Relaxed structures from a DFT study of La on Nb's site in Nb2O5 (C2/c)

They can include metastable forms and reference structures, such as a clean host or a free molecule. Learned potentials proposed many of the starting structures, and made any amorphous part.

A periodic cell (LaNb19O50), relaxed in r2SCAN with forces of up to 0.62 eV/Å left:
70
Lattice="6.3972 -7.3394 0.0298 -7.8231 -2.4465 5.3619 -4.9713 -7.3394 -5.4214" pbc="T T T"
La -3.779 -6.102 -4.258
Nb -3.52 -10.956 -4.14
Nb -0.812 -13.514 -4.038
O -5.716 -7.201 -4.005
O -1.713 -10.149 -3.438
O -1.871 -15.015 -3.309
O -4.238 -9.433 -2.962
O 1.988 -11.706 -2.869
O -7.01 -10.118 -2.582
O -0.703 -12.47 -2.505
O -0.717 -7.592 -2.548
O -3.216 -11.758 -2.098
O 3.22 -9.357 -1.993
O -3.263 -6.945 -1.974
Nb -4.3 -13.211 -1.575
Nb -7.689 -8.696 -1.533
O -6.092 -12.698 -1.377
Nb -1.355 -10.93 -1.393
Nb -4.23 -8.503 -1.381
Nb -1.451 -6.086 -1.412
Nb 2.085 -6.084 -1.373
Nb 2.157 -10.862 -1.317
O 0.362 -10.114 -1.274
O -6.044 -7.761 -1.322
O 0.333 -5.327 -1.342
O -8.819 -11.98 -0.789
O -2.518 -14.345 -0.698
O -2.446 -9.399 -0.738
O 3.906 -6.944 -0.685
O -2.452 -4.498 -0.699
O -3.883 -14.908 -0.551
O 1.364 -2.753 -0.303
O -4.959 -10.065 -0.238
O 1.441 -7.623 -0.211
O -4.965 -5.131 -0.23
O -1.452 -11.955 0.116
O -7.801 -9.512 0.093
O -1.417 -2.19 0.149
O -7.586 -14.537 0.177
O -1.424 -7.036 0.157
O -10.223 -10.325 0.495
O -3.963 -12.59 0.618
O 2.429 -5.187 0.636
O -3.947 -7.694 0.67
O -3.917 -2.771 0.724
O -6.735 -11.76 1.249
Nb -2.127 -3.822 1.249
Nb -8.54 -11.02 1.264
Nb -4.966 -11.043 1.309
Nb -2.153 -8.595 1.305
O -6.785 -6.839 1.29
Nb -4.998 -6.14 1.281
O -0.375 -9.346 1.363
Nb 1.394 -8.595 1.35
Nb -8.552 -6.06 1.388
O -0.324 -4.429 1.389
O -3.158 -10.112 1.992
O -9.497 -7.568 2.047
O -3.128 -5.287 1.965
O -5.722 -9.496 2.445
O 0.633 -6.945 2.372
O -5.646 -4.637 2.457
O -2.089 -7.634 2.865
O -8.439 -5.017 2.872
O -4.628 -2.125 3.295
O -4.64 -7.007 3.35
Nb -5.659 -3.62 4.002
Nb -2.817 -10.886 4.094
Nb -2.892 -6.197 4.06
O -1.004 -10.101 4.174

A periodic cell (LaNb19O50), relaxed in r2SCAN with forces of up to 0.37 eV/Å left:
70
Lattice="6.3972 -7.3394 0.0298 -7.8231 -2.4465 5.3619 -4.9713 -7.3394 -5.4214" pbc="T T T"
Nb -3.526 -11.035 -4.14
Nb -0.743 -13.621 -3.971
O -5.518 -7.077 -4.005
O -1.677 -10.236 -3.385
O -1.824 -15.04 -3.245
O -4.205 -9.526 -2.957
O 2.057 -11.819 -2.839
O -0.657 -12.538 -2.451
O -7.078 -10.028 -2.519
O -0.69 -7.646 -2.529
O -3.191 -11.89 -2.119
O 3.259 -9.41 -1.969
O -3.204 -7.002 -1.969
O -6.004 -12.463 -1.598
Nb -4.23 -13.203 -1.377
Nb -1.267 -10.965 -1.412
Nb -4.228 -8.518 -1.412
Nb 2.248 -10.95 -1.307
Nb -7.822 -8.539 -1.303
O -6.042 -7.826 -1.331
Nb -1.393 -6.093 -1.347
Nb 2.199 -6.066 -1.318
O 0.415 -5.392 -1.311
O 0.428 -10.177 -1.248
O -8.739 -12.017 -0.809
O -2.414 -9.453 -0.763
O -2.415 -4.541 -0.654
O -2.695 -14.479 -0.563
O 4.014 -6.952 -0.645
O -6.431 -14.648 -0.368
O 1.412 -2.843 -0.316
O -4.888 -10.11 -0.198
O -4.932 -5.185 -0.213
O 1.49 -7.586 -0.062
O -1.5 -11.98 0.115
O -7.747 -9.557 0.191
O -1.347 -7.116 0.163
O -1.386 -2.184 0.179
O -7.703 -14.319 0.327
O -10.179 -10.454 0.537
O -3.927 -7.753 0.622
O -4.049 -12.742 0.664
O 2.536 -5.219 0.676
O -3.903 -2.779 0.769
La -11.298 -8.539 1.03
Nb -2.121 -8.71 1.214
O -6.688 -11.831 1.274
Nb -8.505 -11.113 1.321
O -6.738 -6.903 1.259
Nb -4.938 -6.205 1.285
Nb -8.49 -6.124 1.345
O -0.313 -4.444 1.298
Nb -4.965 -11.046 1.369
O -0.341 -9.419 1.368
Nb 1.406 -8.615 1.44
Nb -2.104 -3.688 1.379
O -3.121 -10.184 2.011
O -3.102 -5.284 1.976
O -9.399 -7.618 2.114
O -5.631 -4.681 2.424
O -5.677 -9.559 2.526
O -2.143 -7.63 2.697
O 0.618 -7.174 2.745
O -8.43 -5.078 2.844
O -4.588 -7.027 3.343
O -4.618 -2.152 3.423
Nb -2.688 -6.127 3.881
Nb -5.576 -3.751 4.006
Nb -2.742 -10.926 4.076
O -0.937 -10.213 4.161

A periodic cell (LaNb19O50, charge +4), relaxed in r2SCAN with forces of up to 0.22 eV/Å left:
70
Lattice="6.3972 -7.3394 0.0298 -7.8231 -2.4465 5.3619 -4.9713 -7.3394 -5.4214" pbc="T T T"
Nb -0.721 -13.232 -4.125
Nb -3.621 -10.994 -3.956
O -5.827 -7.124 -3.888
O -1.748 -10.214 -3.379
O -2.277 -14.93 -3.236
O -4.289 -9.384 -3.021
O 1.909 -11.848 -2.914
O -7.376 -9.928 -2.56
O -0.784 -7.647 -2.512
O -0.855 -12.505 -2.403
O -3.307 -11.71 -2.002
O 3.199 -9.419 -1.975
O -3.293 -6.96 -1.97
O -5.811 -13.101 -1.43
Nb 2.212 -11.01 -1.384
Nb -4.21 -8.511 -1.367
Nb -1.307 -10.936 -1.291
Nb -1.48 -6.13 -1.34
Nb 2.065 -5.995 -1.319
O 0.287 -5.338 -1.313
O 0.427 -10.174 -1.163
Nb -7.706 -8.533 -1.222
O -6.02 -7.769 -1.205
Nb -3.981 -13.152 -1.076
O -8.776 -11.985 -0.788
O -2.486 -9.421 -0.742
O 3.822 -6.949 -0.59
O -2.476 -4.53 -0.606
O -2.571 -14.449 -0.52
O 1.308 -7.656 -0.324
O 1.308 -3.006 -0.325
O -4.962 -10.14 -0.235
O -5.006 -5.188 -0.23
O -7.542 -14.45 0.186
O -1.593 -12.006 0.172
O -1.416 -7.068 0.238
O -1.473 -2.179 0.198
O -7.735 -9.541 0.252
O -10.211 -10.367 0.439
O -3.973 -7.701 0.684
O 2.305 -5.247 0.734
O -3.988 -2.827 0.689
O -4.058 -12.684 0.759
La -11.575 -8.58 1.003
Nb 1.186 -8.8 1.051
O -6.757 -11.828 1.313
Nb -8.548 -11.111 1.337
O -0.535 -9.487 1.268
Nb -2.279 -8.604 1.325
Nb -4.952 -6.077 1.331
Nb -2.152 -3.677 1.333
Nb -5.073 -10.914 1.414
O -6.713 -6.846 1.45
Nb -8.473 -6.132 1.519
O -0.398 -4.419 1.536
O -3.221 -10.173 2.049
O -3.061 -5.303 2.031
O -9.544 -7.582 2.103
O 1.516 -6.904 2.301
O -5.531 -4.488 2.438
O -5.771 -9.436 2.472
O -2.15 -7.762 2.934
O -8.393 -5.018 2.964
O -4.603 -6.979 3.439
O -4.934 -1.785 3.414
O 0.537 -8.142 3.454
Nb -2.794 -6.112 3.952
Nb -2.899 -10.882 4.1
Nb -5.852 -3.95 4.179
O -1.047 -10.173 4.31

A periodic cell (LaNb19O50, charge +4), relaxed in r2SCAN with forces of up to 0.59 eV/Å left:
70
Lattice="6.3972 -7.3394 0.0298 -7.8231 -2.4465 5.3619 -4.9713 -7.3394 -5.4214" pbc="T T T"
Nb -0.98 -13.399 -4.087
Nb -3.573 -10.98 -4.147
O -4.121 -8.19 -4.138
O -1.727 -10.176 -3.422
O -1.754 -15.009 -3.323
O -4.14 -9.161 -3.15
O 1.856 -11.884 -2.785
O -0.756 -12.5 -2.541
O -7.112 -10.016 -2.505
O -0.765 -7.631 -2.476
O -3.255 -11.675 -2.156
O 3.187 -9.42 -2.001
O -3.3 -6.916 -1.913
O -4.939 -14.924 -1.411
O -6.141 -12.559 -1.391
Nb -1.364 -10.865 -1.367
O -6.042 -7.844 -1.376
Nb 2.099 -6.137 -1.397
Nb -1.44 -6.047 -1.352
Nb -4.31 -12.953 -1.261
Nb 2.184 -10.948 -1.302
Nb -7.89 -8.475 -1.321
O 0.367 -5.364 -1.273
O 0.373 -10.178 -1.19
Nb -4.219 -8.328 -1.139
O -8.889 -11.961 -0.69
O -2.44 -9.369 -0.709
O 3.927 -6.996 -0.659
O -2.53 -14.293 -0.64
O -2.457 -4.508 -0.646
O -4.886 -10.238 -0.323
O 1.383 -2.811 -0.326
O -4.968 -5.189 -0.175
O 1.439 -7.564 -0.074
O -1.597 -11.934 0.111
O -7.51 -14.655 0.19
O -8.069 -9.51 0.195
O -1.449 -7.046 0.216
O -1.425 -2.15 0.234
O -4.171 -12.812 0.697
O -10.541 -10.35 0.722
O -3.998 -7.738 0.715
O 2.433 -5.233 0.695
O -3.944 -2.803 0.747
La -11.384 -8.093 0.885
Nb -2.07 -8.586 1.339
Nb -8.418 -6.147 1.332
O -6.723 -11.795 1.36
Nb -8.457 -11.092 1.372
Nb -4.931 -10.96 1.362
Nb 1.458 -8.653 1.402
O -6.7 -6.919 1.356
Nb -4.938 -6.079 1.381
O -0.324 -4.396 1.448
Nb -2.143 -3.695 1.422
O -0.33 -9.347 1.476
O -3.187 -10.127 1.971
O -9.45 -7.602 2.066
O -3.184 -5.245 2.086
O -5.794 -9.493 2.379
O -5.784 -4.578 2.404
O 0.604 -7.075 2.747
O -8.491 -5.07 2.82
O -2.222 -7.58 2.851
O -4.642 -2.109 3.394
O -4.676 -7.005 3.464
Nb -5.695 -3.665 3.962
Nb -2.836 -10.992 4.062
Nb -2.883 -6.161 4.108
O -1.047 -10.196 4.164

A periodic cell (LaNb47O120, charge +4), relaxed in r2SCAN with forces of up to 0.10 eV/Å left:
168
Lattice="-12.7944 0 -0.0595 -3.5454 7.3394 -10.813 -3.5454 -7.3394 -10.813" pbc="T T T"
O -10.171 -0.359 -19.711
O -12.715 0.296 -19.23
O -15.661 -0.326 -18.808
O -11.708 -2.088 -18.307
O -18.153 0.423 -18.261
O -8.097 -0.453 -17.739
Nb -12.73 1.288 -17.688
Nb -9.917 -1.207 -17.622
Nb -16.318 1.272 -17.648
O -14.52 1.973 -17.631
Nb -6.31 -0.972 -17.401
O -17.368 -2.098 -17.005
O -10.923 0.358 -17.013
O -17.352 2.81 -16.975
O -13.457 -0.301 -16.597
O -7.096 -2.732 -16.527
O -7.078 2.165 -16.398
O -9.906 -2.172 -16.083
O -16.329 0.239 -16.12
O -9.916 2.723 -16.101
O -12.41 -2.796 -15.613
O -12.434 2.046 -15.635
O -6.059 -0.364 -15.541
Nb -7.064 -3.657 -14.967
Nb -13.429 -1.229 -15.044
Nb -10.607 1.19 -14.96
O -15.256 2.877 -14.961
Nb -13.458 3.573 -14.996
O -8.857 -4.426 -14.897
Nb -10.639 -3.727 -14.912
O -15.199 -2.034 -14.934
Nb -16.964 -1.295 -14.929
O -8.835 0.432 -14.931
Nb -17.025 3.624 -14.936
Nb -7.098 1.258 -14.829
O -11.636 -0.364 -14.307
O -11.702 4.521 -14.272
O -5.281 -2.821 -14.232
O -5.251 2.087 -14.205
O -14.18 0.283 -13.88
O -14.252 5.134 -13.884
O -7.775 -2.15 -13.779
O -7.816 2.735 -13.72
O -17.143 -5.158 -13.507
O -14.36 -4.666 -13.505
O -10.6 -2.716 -13.393
O -17.013 -0.279 -13.429
O -10.634 2.162 -13.412
O -17.026 4.632 -13.406
O -13.107 -2.023 -13.024
O -13.171 2.769 -12.931
O -6.785 5.268 -12.859
O -6.799 -4.543 -12.822
O -6.727 0.345 -12.849
Nb -7.874 -6.101 -12.296
O -14.932 -5.144 -12.254
O -16.084 -2.77 -12.312
Nb -11.261 -1.138 -12.283
Nb -14.133 1.19 -12.304
Nb -14.221 6.005 -12.313
Nb -11.476 -6.06 -12.188
O -9.672 -5.4 -12.183
Nb -4.99 -3.74 -12.197
Nb -7.722 -1.207 -12.222
O -9.504 -0.432 -12.201
Nb -4.931 1.275 -12.188
O -15.921 1.915 -12.205
Nb -11.368 3.681 -12.245
Nb -7.795 3.746 -12.175
O -9.589 4.431 -12.204
Nb -4.979 6.158 -12.2
Nb -14.25 -3.184 -12.111
O -12.332 0.363 -11.627
O -12.408 5.23 -11.583
O -12.514 -4.54 -11.497
O -5.997 -2.209 -11.51
O -5.965 2.806 -11.54
O -14.794 -0.487 -11.167
O -14.873 4.441 -11.168
O -8.555 -2.705 -11.069
O -8.499 7.067 -11.064
O -8.501 2.177 -11.035
O -11.474 -2.163 -10.762
O -4.657 -4.872 -10.678
O -4.932 0.249 -10.663
O -11.383 2.706 -10.697
O -11.633 -7.087 -10.649
O -4.972 5.199 -10.65
O -7.553 -5.17 -10.179
O -14.092 -3.023 -10.163
O -7.447 -0.369 -10.165
O -13.886 1.944 -10.236
O -7.47 4.525 -10.17
O -14.092 6.704 -10.112
La -14.919 -5.737 -9.956
Nb -6.004 -6.001 -9.586
Nb -14.828 3.465 -9.614
O -15.482 6.381 -9.587
O -10.254 -4.445 -9.492
Nb -11.996 -3.702 -9.523
O -3.886 -2.01 -9.471
Nb -14.944 -1.16 -9.458
Nb -5.647 -1.233 -9.483
O -10.248 0.421 -9.519
Nb -12.011 1.139 -9.539
Nb -8.462 1.179 -9.518
O -3.871 2.922 -9.473
Nb -5.662 3.619 -9.496
O -10.255 5.319 -9.512
Nb -12.029 5.985 -9.495
Nb -8.477 6.077 -9.521
Nb -8.567 -3.488 -9.431
O -13.086 -0.4 -8.911
O -13.087 4.439 -8.919
O -12.983 -5.191 -8.804
O -6.702 -2.79 -8.837
O -6.689 2.081 -8.831
O -15.464 5.407 -8.594
O -9.295 -2.051 -8.373
O -2.856 0.342 -8.385
O -3.053 -4.572 -8.253
O -9.225 2.688 -8.319
O -5.688 -5.157 -8.015
O -12.036 -2.666 -8.012
O -12.103 2.129 -8.013
O -5.643 4.608 -7.965
O -5.657 -0.283 -7.93
O -8.192 -4.488 -7.492
O -14.583 -2.086 -7.521
O -14.649 2.858 -7.536
O -8.189 0.363 -7.439
Nb -12.792 3.705 -6.85
O -11.005 4.422 -6.851
Nb -6.378 -3.578 -6.792
Nb -2.817 -3.62 -6.753
Nb -12.784 -1.194 -6.836
O -11.005 -0.402 -6.772
Nb -6.409 1.243 -6.768
Nb -2.856 1.308 -6.768
O -4.62 2.003 -6.789
Nb -9.21 3.709 -6.815
O -4.608 -2.866 -6.71
Nb -9.245 -1.125 -6.744
O -13.832 0.366 -6.217
O -7.421 -2.069 -6.131
O -7.428 2.789 -6.123
O -9.93 -2.748 -5.702
O -3.542 -0.295 -5.675
O -9.963 2.235 -5.533
O -12.791 -2.157 -5.295
O -12.79 2.704 -5.33
O -6.411 0.281 -5.221
O -8.94 -0.357 -4.764
O -2.54 2.095 -4.803
O -2.505 -2.813 -4.704
Nb -13.521 1.146 -4.205
O -5.325 -2.002 -4.054
Nb -7.089 -1.277 -4.057
Nb -3.53 -1.275 -4.13
O -11.734 0.468 -4.071
Nb -9.929 1.148 -4.074
O -1.762 -0.364 -3.445
O -8.218 2.122 -3.366
O -4.313 0.299 -3.016
O -7.156 -0.278 -2.536
O -9.678 0.29 -2.055
O -12.422 -0.457 -1.33
O -2.478 0.372 -0.761

A periodic cell (LaNb19O50, charge +4), relaxed in r2SCAN with forces of up to 0.61 eV/Å left:
70
Lattice="6.3972 -7.3394 0.0298 -7.8231 -2.4465 5.3619 -4.9713 -7.3394 -5.4214" pbc="T T T"
Nb -0.848 -13.443 -4.061
Nb -3.614 -11.014 -4.091
O -5.744 -7.156 -4.004
O -1.708 -10.175 -3.393
O -1.924 -14.999 -3.311
O -4.268 -9.487 -2.955
O 2.083 -11.821 -2.916
O -0.72 -12.493 -2.482
O -7.12 -10.063 -2.488
O -0.672 -7.764 -2.447
O -3.217 -11.81 -2.127
O -3.241 -7.037 -2.018
O 3.218 -9.429 -1.933
Nb -7.873 -8.351 -1.552
O -6.156 -12.578 -1.409
Nb -1.304 -10.9 -1.395
Nb -4.213 -8.557 -1.384
O 0.286 -5.395 -1.4
O -4.904 -14.979 -1.329
Nb 2.24 -11.02 -1.338
O 0.413 -10.206 -1.255
Nb -1.49 -6.225 -1.321
Nb 2.047 -6.063 -1.321
Nb -4.321 -13.015 -1.214
O -6.083 -7.937 -1.216
O -2.425 -14.244 -0.696
O -2.433 -9.427 -0.709
O 3.891 -7.008 -0.693
O -2.442 -4.615 -0.709
O -8.883 -11.826 -0.627
O -4.962 -5.251 -0.265
O -4.869 -10.25 -0.227
O 1.453 -2.637 -0.177
O 1.377 -7.579 -0.08
O -7.627 -14.493 0.171
O -1.463 -11.885 0.203
O -1.44 -2.249 0.226
O -8.038 -9.369 0.341
O -1.379 -7.092 0.261
O 2.39 -5.209 0.627
O -4.055 -12.791 0.714
O -3.947 -7.782 0.676
O -3.949 -2.827 0.724
La -5.407 -15.774 0.802
O -9.37 -9.011 0.813
O -6.727 -6.939 1.33
Nb -4.929 -6.22 1.26
Nb -8.382 -6.031 1.253
O -6.639 -11.9 1.381
Nb -8.336 -11.236 1.403
Nb 1.398 -8.7 1.361
Nb -2.132 -8.621 1.356
O -0.361 -4.489 1.367
Nb -2.141 -3.729 1.419
Nb -4.876 -10.949 1.46
O -0.386 -9.391 1.452
O -9.349 -7.939 1.789
O -3.108 -10.203 2.038
O -3.24 -5.254 2.05
O -5.833 -4.619 2.283
O -5.735 -9.518 2.453
O 0.528 -7.14 2.781
O -2.235 -7.602 2.882
O -8.558 -5.197 2.864
O -4.723 -6.944 3.428
O -4.647 -2.165 3.419
Nb -5.665 -3.777 3.835
Nb -2.924 -6.122 4.037
Nb -2.832 -10.974 4.146
O -7.378 -2.903 4.2

A periodic cell (LaNb19O50, charge +1, atomic moments summing to 0.9 μB), relaxed in r2SCAN with forces of up to 0.68 eV/Å left:
70
Lattice="6.3972 -7.3394 0.0298 -7.8231 -2.4465 5.3619 -4.9713 -7.3394 -5.4214" pbc="T T T"
O -5.116 -7.672 -4.898
Nb -0.986 -13.312 -4.055
Nb -3.611 -10.818 -4.092
O -5.572 -7.063 -3.785
O -1.7 -10.121 -3.404
O -1.787 -14.919 -3.324
O -4.25 -9.397 -2.929
O 2.004 -11.789 -2.811
O -0.671 -12.437 -2.504
O -7.059 -9.998 -2.541
O -0.689 -7.591 -2.51
O -3.171 -11.744 -2.155
O 3.24 -9.365 -2
O -3.217 -6.918 -2.014
Nb -4.075 -13.18 -1.446
Nb -1.305 -10.814 -1.382
Nb -7.774 -8.516 -1.393
Nb 2.127 -6.078 -1.405
O -5.956 -12.819 -1.281
Nb 2.242 -10.889 -1.29
O 0.43 -10.122 -1.253
Nb -4.213 -8.388 -1.344
O -6.024 -7.722 -1.314
Nb -1.408 -6.063 -1.349
O 0.379 -5.314 -1.328
O -8.767 -11.985 -0.757
O -2.413 -9.357 -0.742
O 3.932 -6.951 -0.657
O -2.453 -4.532 -0.654
O -2.682 -14.441 -0.612
O 1.35 -2.662 -0.286
O -4.88 -10.094 -0.247
O -4.95 -5.133 -0.195
O 1.466 -7.536 -0.131
O -1.523 -11.95 0.059
O -7.719 -9.469 0.143
O -1.448 -2.295 0.082
O -7.529 -14.595 0.176
O -1.394 -7.033 0.198
O -10.176 -10.225 0.487
O -4.054 -12.757 0.653
O -3.907 -7.706 0.656
O 2.431 -5.104 0.652
O -3.918 -2.752 0.755
La -11.321 -8.224 0.935
O -6.735 -11.749 1.265
Nb -8.538 -10.984 1.291
Nb -4.967 -11.048 1.3
O -0.336 -9.327 1.265
Nb -2.12 -8.607 1.331
O -6.707 -6.855 1.309
Nb -8.456 -6.079 1.342
Nb -4.922 -6.121 1.318
Nb 1.414 -8.567 1.385
O -0.314 -4.404 1.418
Nb -2.13 -3.719 1.363
O -3.162 -10.129 1.989
O -3.07 -5.283 2.025
O -9.415 -7.584 2.067
O -5.718 -9.51 2.427
O -5.576 -4.633 2.455
O 0.675 -7.098 2.648
O -8.454 -5.041 2.821
O -2.065 -7.645 2.878
O -4.586 -7.021 3.379
O -4.606 -2.063 3.351
O -0.946 -10.16 3.783
Nb -5.613 -3.611 3.99
Nb -2.793 -10.879 4.074
Nb -2.79 -6.161 4.075

A periodic cell (LaNb19O50, charge +3, atomic moments summing to 0.8 μB), relaxed in r2SCAN with forces of up to 0.51 eV/Å left:
70
Lattice="6.3972 -7.3394 0.0298 -7.8231 -2.4465 5.3619 -4.9713 -7.3394 -5.4214" pbc="T T T"
Nb -0.705 -13.594 -4.07
Nb -3.535 -10.993 -4.114
O -5.538 -7.147 -3.929
O -1.716 -10.169 -3.364
O -1.931 -14.95 -3.274
O -4.245 -9.493 -2.911
O 1.994 -11.836 -2.818
O -0.659 -12.484 -2.528
O -7.137 -10.021 -2.497
O -0.703 -7.62 -2.456
O -3.206 -11.797 -2.091
O 3.206 -9.404 -1.983
O -3.229 -6.997 -1.951
Nb -1.233 -11.02 -1.422
Nb -4.331 -8.483 -1.386
O -6.015 -12.678 -1.349
Nb 2.218 -10.96 -1.289
Nb -7.88 -8.528 -1.348
O -6.109 -7.766 -1.317
Nb -1.446 -6.088 -1.333
Nb 2.106 -6.052 -1.265
O 0.363 -5.327 -1.3
Nb -4.175 -13.065 -1.228
O 0.423 -10.165 -1.184
O -8.817 -11.967 -0.7
O -2.398 -9.448 -0.735
O -2.782 -14.453 -0.579
O 3.934 -7.011 -0.611
O -2.447 -4.531 -0.611
O 1.365 -2.779 -0.279
O -4.895 -10.073 -0.176
O -4.953 -5.183 -0.178
O 1.433 -7.587 -0.11
O -1.545 -12.03 0.092
O -7.541 -14.558 0.172
O -7.812 -9.485 0.196
O -1.4 -7.052 0.231
O -1.43 -2.233 0.202
O -10.247 -10.329 0.563
O -4.096 -12.702 0.717
O -3.894 -7.722 0.685
O 2.477 -5.181 0.67
O -3.924 -2.814 0.764
La -11.474 -8.386 0.908
Nb -2.142 -8.776 1.073
O -6.759 -11.775 1.284
Nb -8.565 -11.009 1.344
Nb -4.926 -6.155 1.348
Nb -5.052 -10.972 1.428
O -0.373 -9.348 1.409
Nb 1.466 -8.664 1.372
O -6.719 -6.894 1.355
Nb -8.485 -6.171 1.383
O -0.311 -4.455 1.44
Nb -2.089 -3.751 1.427
O -3.141 -10.095 2.06
O -9.489 -7.626 2.094
O -3.087 -5.316 2.055
O -5.734 -9.501 2.53
O -5.627 -4.67 2.497
O 0.491 -7.103 2.673
O -8.467 -5.071 2.843
O -1.788 -7.657 2.953
O -4.482 -7.088 3.383
O -4.693 -2.102 3.405
O -0.518 -7.855 3.492
Nb -5.683 -3.668 4.038
Nb -2.819 -10.976 4.094
Nb -2.865 -6.109 4.121
O -1.032 -10.197 4.218

A periodic cell (LaNb19O50, charge +3, atomic moments summing to 0.9 μB), relaxed in r2SCAN with forces of up to 0.17 eV/Å left:
70
Lattice="6.3972 -7.3394 0.0298 -7.8231 -2.4465 5.3619 -4.9713 -7.3394 -5.4214" pbc="T T T"
Nb -3.413 -10.964 -4.206
O -5.464 -6.968 -4.16
Nb -0.731 -13.628 -3.98
O -1.642 -10.196 -3.421
O -1.816 -15.065 -3.281
O -4.169 -9.445 -2.994
O -0.632 -12.533 -2.463
O -7.059 -9.999 -2.508
O -0.911 -7.565 -2.497
O -3.138 -11.784 -2.161
O -4.185 -5.506 -2.244
O 3.192 -9.562 -2.072
O -3.434 -6.58 -1.941
O -5.962 -12.445 -1.721
Nb -4.202 -13.049 -1.397
Nb -1.256 -10.962 -1.435
O 0.524 -10.25 -1.436
Nb -4.347 -8.802 -1.294
Nb -7.813 -8.499 -1.335
O -6.027 -7.802 -1.334
Nb 2.256 -6.093 -1.328
Nb -1.278 -5.986 -1.31
O 0.475 -5.32 -1.31
Nb 2.27 -10.857 -0.917
O -8.738 -11.949 -0.845
O -2.404 -9.396 -0.804
O 3.947 -7.047 -0.692
O -2.688 -14.426 -0.603
O -2.38 -4.497 -0.576
O 1.415 -2.818 -0.396
O -4.933 -10.269 -0.272
O 1.432 -7.572 -0.079
O -5.046 -5.125 -0.142
O -6.553 -14.13 0.021
O -1.576 -11.946 0.088
O -7.964 -14.437 0.166
O -7.786 -9.491 0.2
O -1.401 -7.06 0.163
O -1.405 -2.187 0.167
O -10.247 -10.424 0.523
O -4.156 -12.804 0.622
O -3.935 -7.743 0.56
La -11.273 -8.448 0.69
O 2.527 -5.227 0.652
O -3.933 -2.757 0.761
Nb -2.136 -8.672 1.248
O -6.758 -11.785 1.291
Nb -8.578 -10.989 1.316
O -0.357 -9.4 1.307
O -6.766 -6.921 1.273
Nb -4.971 -6.25 1.313
Nb -8.508 -6.134 1.312
O -0.208 -4.408 1.3
Nb -1.965 -3.716 1.429
Nb -5.034 -11.128 1.483
Nb 1.302 -8.434 1.52
O -3.171 -10.161 1.982
O -3.086 -5.267 1.962
O -9.507 -7.561 2.106
O -5.644 -4.66 2.367
O -5.727 -9.563 2.492
O -2.124 -7.664 2.804
O 0.588 -7.113 2.752
O -8.452 -5.055 2.805
O -4.599 -7.013 3.289
O -4.652 -2.1 3.425
Nb -2.71 -6.064 3.869
Nb -5.561 -3.745 3.935
Nb -2.68 -10.942 4.055
O -0.931 -10.159 4.138
